Computed values

r²SCAN gives CoFe2Mn (space group P2/m) ((001)-plane biaxial strain: +2%, cell clamped out of plane) a magnetic moment per atom of 2.63 μ_B/atom. r²SCAN predicts that Ca4Cr7O16 (space group Fmm2) has a magnetic moment per atom of 0.00 μ_B/atom. PBEsol gives Ni8CoFe3 (space group Pmmm) (under biaxial strain of -1.5% in the (100) plane) a magnetic moment per atom of 1.21 μ_B/atom. LDA gives Sn2Al2FeMn (space group P-4m2) a magnetic moment per atom of 0.36 μ_B/atom. PBEsol predicts that L12 Pd3Co has a magnetic moment per atom of 0.76 μ_B/atom. As measured, Pd3Co (alloy, Fm-3m) has a saturation moment per atom of 0.85 μB (magnetic induction). PBEsol predicts that NiPtMnRu (space group Pmmm) (remark: doubtful) has a magnetic moment per atom of 0.69 μ_B/atom. LAK gives PtCo3Fe4 (space group Cmmm) a magnetic moment per atom of 2.32 μ_B/atom. PBEsol gives Co3Cu2 (space group C2/m) a magnetic moment per atom of 0.97 μ_B/atom.